Computed values

Crystal	Symmetry	System	Method	Remark	Result	expt.
YPS4	I-4	on the lattice of InPS4	DFT (PBEsol)	-	C44 -1.87 GPa	-
Sb<sub>4</sub>C<sub>3</sub>	R-3m	-	PET-OMAD-S (machine-learned potential)	-	C44 20.78 GPa; Hill-averaged Poisson ratio 0.248; longitudinal acoustic velocity (polycrystalline average) 3.875 km s⁻¹; aggregate shear-wave velocity V<sub>S</sub> 2.244 km s⁻¹; Debye temperature from elastic constants 280.5 K	-
Mo (molybdenum)	-	under 2.5 GPa	DFT (PBEsol)	-	C44 109.2 GPa; Hill-averaged Poisson ratio 0.308; longitudinal acoustic velocity (polycrystalline average) 6.641 km s⁻¹; aggregate shear-wave velocity V<sub>S</sub> 3.497 km s⁻¹; Debye temperature from elastic constants 470.4 K	Mo (Im-3m) at ambient pressure: Poisson's ratio = 0.3, longitudinal speed of sound = 6.3 km/s, transverse speed of sound = 3350 m/s (298 K), Debye temperature = 380 K (approximate value); Mo (bcc, Im-3m) at ambient pressure: C44 = 110 GPa (single crystal, 298 K)
InBPSb	P3m1	-	PET-OMAD-S (machine-learned potential)	-	C44 31.75 GPa; Hill-averaged Poisson ratio 0.258; hardness (Vickers, empirical estimate) 6.427 GPa; longitudinal acoustic velocity (polycrystalline average) 4.919 km s⁻¹; aggregate shear-wave velocity V<sub>S</sub> 2.808 km s⁻¹; Debye temperature from elastic constants 334.6 K	-
LiBeSb	P4/nmm	-	PET-OMAD-S (machine-learned potential)	-	C44 22.99 GPa; Hill-averaged Poisson ratio 0.283; longitudinal acoustic velocity (polycrystalline average) 4.050 km s⁻¹; aggregate shear-wave velocity V<sub>S</sub> 2.229 km s⁻¹; Debye temperature from elastic constants 285.3 K	-
NaNCO	R3m	-	DFT (PBEsol)	-	C44 0.51 GPa	-
YScN<sub>2</sub>	P3m1	-	PET-OMAD-S (machine-learned potential)	-	C44 106.0 GPa; Hill-averaged Poisson ratio 0.330; longitudinal acoustic velocity (polycrystalline average) 6.863 km s⁻¹; aggregate shear-wave velocity V<sub>S</sub> 3.457 km s⁻¹; Debye temperature from elastic constants 467.3 K	-
Li2O	Fm-3m	at 10 GPa	DFT-LDA	-	C44 85.66 GPa; Hill-averaged Poisson ratio 0.211; longitudinal acoustic velocity (polycrystalline average) 10.40 km s⁻¹; aggregate shear-wave velocity V<sub>S</sub> 6.292 km s⁻¹; Debye temperature from elastic constants 1085 K	Li2O (Fm-3m) at ambient pressure: C44 = 67 GPa
rock-salt strontium monoselenide	-	-	DFT (PBEsol)	-	C44 21.42 GPa; Hill-averaged Poisson ratio 0.235; longitudinal acoustic velocity (polycrystalline average) 4.263 km s⁻¹; aggregate shear-wave velocity V<sub>S</sub> 2.508 km s⁻¹; Debye temperature from elastic constants 267.2 K	-
LiAl (lithium aluminide)	Fd-3m	same cell size and shape as LiZn	DFT (PBEsol)	-	C44 77.80 GPa; Drude plasma energy ħω_p averaged over directions 2.922 eV; direction-averaged ρλ 31.80 10⁻¹⁶ Ω m²; Hill-averaged Poisson ratio 0.251; longitudinal acoustic velocity (polycrystalline average) 8.398 km s⁻¹; aggregate shear-wave velocity V<sub>S</sub> 4.840 km s⁻¹	-
NbP (niobium monophosphide)	I4<sub>1</sub>md	under 3 GPa	PET-OMAD-S (machine-learned potential)	-	C44 94.02 GPa; Hill-averaged Poisson ratio 0.282; longitudinal acoustic velocity (polycrystalline average) 6.894 km s⁻¹; aggregate shear-wave velocity V<sub>S</sub> 3.800 km s⁻¹; Debye temperature from elastic constants 507.6 K	NbP (tetragonal non-centrosymmetric, I41md) at ambient pressure: C44 = 109 GPa (single crystal, 77 K, ultrasound pulse-echo)
Ti<sub>3</sub>VCN<sub>3</sub>	P4mm	-	SevenNet-l3i5 (machine-learned potential)	-	C44 119.9 GPa; Hill-averaged Poisson ratio 0.282; longitudinal acoustic velocity (polycrystalline average) 9.366 km s⁻¹; aggregate shear-wave velocity V<sub>S</sub> 5.163 km s⁻¹; Debye temperature from elastic constants 806.6 K	-
CaAl<sub>2</sub>Ga<sub>2</sub>	P-3m1	-	PET-OMAD-S (machine-learned potential)	-	C44 34.05 GPa; Hill-averaged Poisson ratio 0.340; longitudinal acoustic velocity (polycrystalline average) 4.431 km s⁻¹; aggregate shear-wave velocity V<sub>S</sub> 2.180 km s⁻¹; Debye temperature from elastic constants 261.1 K	-
LuAu2	I4/mmm	-	PET-OMAD-S (machine-learned potential)	-	C44 41.61 GPa; Hill-averaged Poisson ratio 0.331; longitudinal acoustic velocity (polycrystalline average) 3.194 km s⁻¹; aggregate shear-wave velocity V<sub>S</sub> 1.607 km s⁻¹; Debye temperature from elastic constants 199.5 K	-
GaBNAs	P-6m2	-	PBE+D3(BJ)	-	C44 6.84 GPa; Hill-averaged Poisson ratio 0.258	-
zinc-blende ZnS	F-43m	-	DFT (PBEsol)	-	C44 48.11 GPa; Hill-averaged Poisson ratio 0.308; longitudinal acoustic velocity (polycrystalline average) 5.442 km s⁻¹; aggregate shear-wave velocity V<sub>S</sub> 2.869 km s⁻¹; Debye temperature from elastic constants 356.3 K	C44 = 43.6 GPa (cubic, single crystal), Poisson's ratio = 0.29 (sphalerite, CVD material), longitudinal speed of sound = 5.398 km/s (295 K, Voigt-Reuss-Hill average of measured elastic constants), transverse speed of sound = 2.56 km/s (sphalerite), Debye temperature = 315 K (cubic, 300 K)
CaPd<sub>2</sub>Ge<sub>2</sub>	I4/mmm	-	PET-OMAD-S (machine-learned potential)	-	C44 33.78 GPa; Hill-averaged Poisson ratio 0.357; longitudinal acoustic velocity (polycrystalline average) 4.263 km s⁻¹; aggregate shear-wave velocity V<sub>S</sub> 2.012 km s⁻¹; Debye temperature from elastic constants 255.5 K	Debye temperature = 259 K (ThCr2Si2-type tetragonal, single crystal, calorimetric, low-temperature heat capacity)
D022 NbAl3	I4/mmm	-	PET-OMAD-S (machine-learned potential)	-	C44 83.84 GPa; Hill-averaged Poisson ratio 0.202; longitudinal acoustic velocity (polycrystalline average) 7.037 km s⁻¹; aggregate shear-wave velocity V<sub>S</sub> 4.303 km s⁻¹; Debye temperature from elastic constants 565.4 K	-
TiS (titanium(II) sulfide)	P6<sub>3</sub>/mmc	-	PET-OMAD-S (machine-learned potential)	-	C44 168.1 GPa; Hill-averaged Poisson ratio 0.195; longitudinal acoustic velocity (polycrystalline average) 7.745 km s⁻¹; aggregate shear-wave velocity V<sub>S</sub> 4.768 km s⁻¹; Debye temperature from elastic constants 646.1 K	-
ScAg2Al	Fm-3m	-	DFT (PBEsol)	-	C44 59.39 GPa; Hill-averaged Poisson ratio 0.363	-
Pb2SnS2Se	I4/mmm	-	PET-OMat-S (machine-learned potential)	-	C44 11.83 GPa; Hill-averaged Poisson ratio 0.294; longitudinal acoustic velocity (polycrystalline average) 3.409 km s⁻¹; aggregate shear-wave velocity V<sub>S</sub> 1.840 km s⁻¹; Debye temperature from elastic constants 203.0 K	-
cubic zirconium monocarbide	-	-	DFT (PBE)	-	C44 154.8 GPa; Hill-averaged Poisson ratio 0.204; longitudinal acoustic velocity (polycrystalline average) 8.220 km s⁻¹; aggregate shear-wave velocity V<sub>S</sub> 5.013 km s⁻¹; Debye temperature from elastic constants 701.3 K	C44 = 160 GPa (rock salt (B1)), Poisson's ratio = 0.19 (cubic), longitudinal speed of sound = 8.24 km/s (298 K), Debye temperature = 690 K (NaCl type, from elastic constants)
CsCl-type LuAu	-	-	DFT (PBEsol)	-	C44 48.24 GPa; Hill-averaged Poisson ratio 0.335; longitudinal acoustic velocity (polycrystalline average) 3.325 km s⁻¹; aggregate shear-wave velocity V<sub>S</sub> 1.657 km s⁻¹; Debye temperature from elastic constants 200.6 K	-
TaReMoP<sub>3</sub>	P-6	-	PET-OMAD-S (machine-learned potential)	-	C44 174.9 GPa; Hill-averaged Poisson ratio 0.294; longitudinal acoustic velocity (polycrystalline average) 5.836 km s⁻¹; aggregate shear-wave velocity V<sub>S</sub> 3.153 km s⁻¹; Debye temperature from elastic constants 430.8 K	-
Cd3Se2Te	P-3m1	-	PET-OMAD-S (machine-learned potential)	-	C44 32.23 GPa; Hill-averaged Poisson ratio 0.325; longitudinal acoustic velocity (polycrystalline average) 3.617 km s⁻¹; aggregate shear-wave velocity V<sub>S</sub> 1.840 km s⁻¹; Debye temperature from elastic constants 213.3 K	-
Hf<sub>2</sub>CO	R3m	-	SevenNet-0 (machine-learned potential)	doubtful: it relaxed to a cell whose proportions differ from the given one's by over 8%	C44 31.58 GPa; Hill-averaged Poisson ratio 0.414; longitudinal acoustic velocity (polycrystalline average) 4.474 km s⁻¹; aggregate shear-wave velocity V<sub>S</sub> 1.710 km s⁻¹; Debye temperature from elastic constants 234.8 K	-
fluorite-type PtGa2	Fm-3m	on the lattice of AuGa2	revPBE	-	C44 26.76 GPa; Hill-averaged Poisson ratio 0.321; longitudinal acoustic velocity (polycrystalline average) 3.079 km s⁻¹; aggregate shear-wave velocity V<sub>S</sub> 1.580 km s⁻¹; Debye temperature from elastic constants 192.1 K	-
NbTa<sub>2</sub>CN<sub>2</sub>	P-6m2	-	PET-OMat-S (machine-learned potential)	-	C44 170.8 GPa; Hill-averaged Poisson ratio 0.241; longitudinal acoustic velocity (polycrystalline average) 6.838 km s⁻¹; aggregate shear-wave velocity V<sub>S</sub> 3.994 km s⁻¹; Debye temperature from elastic constants 589.5 K	-
TiCuAl	P3m1	-	EAM (force field)	-	C44 28.69 GPa; Hill-averaged Poisson ratio 0.336; longitudinal acoustic velocity (polycrystalline average) 5.229 km s⁻¹; aggregate shear-wave velocity V<sub>S</sub> 2.600 km s⁻¹; Debye temperature from elastic constants 346.7 K	-
zircon-type lutetium vanadate	-	under 6 GPa	PET-OMAD-S (machine-learned potential)	-	C44 32.75 GPa; Hill-averaged Poisson ratio 0.365; longitudinal acoustic velocity (polycrystalline average) 6.017 km s⁻¹; aggregate shear-wave velocity V<sub>S</sub> 2.776 km s⁻¹; Debye temperature from elastic constants 404.7 K	-
CdGeN<sub>2</sub> (cadmium germanium nitride)	R-3m	-	PET-MAD-S 1.6+D3(BJ) (machine-learned potential)	-	C44 57.18 GPa; Hill-averaged Poisson ratio 0.311; longitudinal acoustic velocity (polycrystalline average) 6.293 km s⁻¹; aggregate shear-wave velocity V<sub>S</sub> 3.297 km s⁻¹; Debye temperature from elastic constants 496.8 K	-
hexagonal-diamond Ge	P63/mmc	at 6 GPa	PET-OMAD-S (machine-learned potential)	-	C44 37.28 GPa; Hill-averaged Poisson ratio 0.288; longitudinal acoustic velocity (polycrystalline average) 5.109 km s⁻¹; aggregate shear-wave velocity V<sub>S</sub> 2.789 km s⁻¹; Debye temperature from elastic constants 335.3 K	Ge (Fd-3m) at ambient pressure: longitudinal speed of sound = 5.41 km/s, transverse speed of sound = 3.1 km/s (293 K), Debye temperature = 362 K; Ge (cubic, Fd-3m) at ambient pressure: Poisson's ratio = 0.278